DFT results

- thortveitite-type manganese pyrovanadate: DFT (PBE) (remark: not the ground state) lattice parameter a 6.437 Å, lattice parameter b 8.741 Å, unit-cell edge length c 5.052 Å; vs measured: a = 6.71, b = 8.726, c = 4.97 Å (on the paper's own axes)
- Ti [Cmmm], Hf substituting for Ti (14-fold site), under +3% of biaxial strain in the (10-10) plane, 2.78% Hf: DFT (PBE) lattice parameter a 4.717 Å, lattice parameter b 7.810 Å, unit-cell edge length c 2.916 Å, average of the 14 shortest interatomic distances from the doping site 3.049 Å, ΔV/V (per-atom volumes) 0.417 %
- orthorhombic ZrTi₃O₈ [Cmmm, orthorhombic]: DFT (PBEsol) lattice parameter a 6.557 Å, lattice parameter b 6.613 Å, unit-cell edge length c 6.051 Å
- trigonal In₃GaTe₂Se₂ [P3m1, trigonal]: PBE+D3(BJ) lattice parameter a 4.123 Å, unit-cell edge length c 16.73 Å